DFT results

formula & space group & system & method & remark & result & experimental value \\
\hline
Sr2Hf2Pb2As & Cc & - & PET-OMAD-S (machine-learned potential) & - & elastic Debye temperature 176.1 K & - \\
(001)-oriented rocksalt CdO surface & - & 9.4 Å slab & LDA & doubtful & work function 5.30 eV & - \\
hexagonal La2O3 & P-3m1 & - & HSE06@PBE & - & calculated band gap 5.72 eV & band gap = 5.4 eV (single crystal, optical absorption edge) \\
In$_{4}$Pd & Ccce, orthorhombic & - & PBEsol & doubtful: it includes the strain energy of another functional's geometry & energy of formation -0.19 eV per atom & - \\
Al$_{2}$AgCo & P4/mmm, tetragonal & nickel-for-cobalt substitution, -3% biaxial strain in the (001) plane (indexed on the ordered cell), 25% Ni doping & SCAN & doubtful & net spin moment of the cell 2.01 μB & - \\
CaCl2-type CaBr2 & Pnnm & (001) surface, 8.6 Å film & PBE+D3(BJ) & - & electron affinity 2.25 eV & - \\
ScSi$_{2}$NbO$_{8}$ & I$\bar{4}$m2, tetragonal & neutral silicon vacancy (site 2 of 2), simulation box of 36 atoms & PBEsol & - & mean outward shift of the defect site's first shell of neighbours -0.291 Å; largest shift of a host atom 0.619 Å & - \\
(001)-oriented Al$_{4}$Ni$_{3}$ surface & C2/m, monoclinic & 13.6 Å slab & AM05 & - & work function 4.16 eV & - \\
VNbO5 & P2/m & - & PBE & - & volume 16.2 Å³ per atom & - \\
Y2ScGaN4 & Cm & - & PBE & - & energy of formation -1.24 eV per atom & - \\
Zn$_{2}$SeTe & P3m1, trigonal & - & SevenNet-0 (machine-learned potential) & - & lowest optical phonon at the zone centre (negative if imaginary) 44.07 cm⁻¹ & - \\
trigonal HfTaS3Se & P3m1, trigonal & neutral vacant sulfur site (Va_S) (site 1 of 3), 24-atom host supercell, chemical potentials taken from the elemental phases & PET-OMat-S (machine-learned potential) & doubtful: it includes the strain energy of another functional's geometry & defect formation energy 3.24 eV & - \\
CuNi$_{3}$Pt$_{2}$ & - & slab model of the (001) surface, thickness ≈ 12 Å, indexed as {101} in the underlying tetragonal cell, Ir substituted for the outermost Ni & PBE & - & work function 5.37 eV & - \\
(11$\bar{2}$0)-oriented Ga$_{3}$SbAs$_{2}$ surface & P3m1, trigonal & 8.4 Å slab & PBE+D3(BJ) & doubtful: it includes the strain energy of another functional's geometry & surface energy 0.68 J/m² & - \\
(110)-oriented Mo$_{5}$As$_{4}$ surface & I4/m, tetragonal & 6.8 Å slab & PBE & - & mean distance to the nearest neighbour 2.563 Å; distance between the film's outermost nuclei 4.829 Å; shortest distance between two atoms 2.526 Å & - \\
Mg$_{2}$PbIBr$_{5}$ & Pm, monoclinic & - & PBE+D3(BJ) & - & volume 30.4 Å³ per atom & - \\
Ni$_{4}$Pt$_{2}$CoMnMo$_{8}$ & I4/mmm, tetragonal & - & LDA & - & density of states within about 0.4 eV of the Fermi level 0.834 states/eV per atom; spin polarisation near the Fermi level 2.01 %; largest spin moment on one atom 0.602 μB & - \\
Ti2Pt3Se10 & P-3m1 & - & PBE+D3(BJ) & - & density of states within about 0.4 eV of the Fermi level 0.304 states/eV per atom & - \\
(001)-oriented AlCoRu surface & Cmcm, orthorhombic & 4.2 Å slab & PBEsol & - & density of states within about 0.2 eV of the Fermi level 1.350 states/eV per atom; spin polarisation near the Fermi level -24.73 %; largest spin moment on one atom 1.592 μB & - \\
MgGeO3 & R32 & - & PBEsol & doubtful & hole mass (harmonic mean over directions) 2.486 m_e & - \\
Al$_{3}$Ga$_{2}$InN$_{6}$ & P3m1, trigonal & cadmium-for-gallium substitution (site 2 of 2), 1 of 6 replaced & PBE & doubtful & substitution energy 3.52 eV & - \\
Sn$_{2}$GeSeTe$_{2}$ & P3m1, trigonal & neutral oxygen interstitial, simulation box of 24 atoms & PBEsol & - & calculated gap between filled and empty levels 0.000 eV & - \\
Ta$_{4}$NbHfSi$_{12}$ & I222, orthorhombic & - & SevenNet-l3i5 (machine-learned potential) & - & energy of formation -0.51 eV per atom & - \\
(001)-oriented B1 PbS surface & - & 9.0 Å slab & PBE & - & mean distance to the nearest neighbour 2.902 Å; distance between the film's outermost nuclei 5.839 Å; shortest distance between two atoms 2.885 Å & - \\
HfN & P63/mmc & (10-10) surface, 8.2 Å film & PBE & - & work function 3.83 eV & HfN (Fm-3m): work function = 3.7 eV \\
(110)-oriented In$_{2}$TeSe surface & P4/mmm, tetragonal & 6.1 Å slab & PBE & - & density of states within about 0.2 eV of the Fermi level 0.395 states/eV per atom & - \\
LaY3Al4O12 & Im-3m & - & PBE & - & density 5.587 g/cm³; mean distance to the nearest neighbour 2.024 Å; lattice constant a 7.485 Å; mean distance from La to its 12 nearest neighbours 2.672 Å; mean distance from Y to its 12 nearest neighbours 2.638 Å & - \\
(11$\bar{2}$0)-oriented GeSiCSn surface & P3m1, trigonal & 7.4 Å slab & PET-OMat-S (machine-learned potential) & - & surface energy 0.79 J/m² & - \\
CrWSn$_{2}$S$_{8}$ & Pmm2, orthorhombic & isolated sheet, thickness of 2 layers & optB88-vdW & - & density of states within about 0.2 eV of the Fermi level 0.420 states/eV per atom & - \\
(100)-oriented NiZrGe$_{2}$ surface & Pmn2$_{1}$, orthorhombic & 3.9 Å slab & PBE & - & surface energy 1.16 J/m² & - \\
InAgMg$_{6}$ & P4/mmm, tetragonal & gold-for-magnesium substitution (next to 4 In and 8 Mg), 1 of 24 replaced & r2SCAN & doubtful: it includes the strain energy of another functional's geometry & substitution energy -0.64 eV & - \\
AlB2-type HfB2 & P6/mmm & (11-20) surface, 9.4 Å film & r2SCAN & - & surface energy 3.78 J/m² & - \\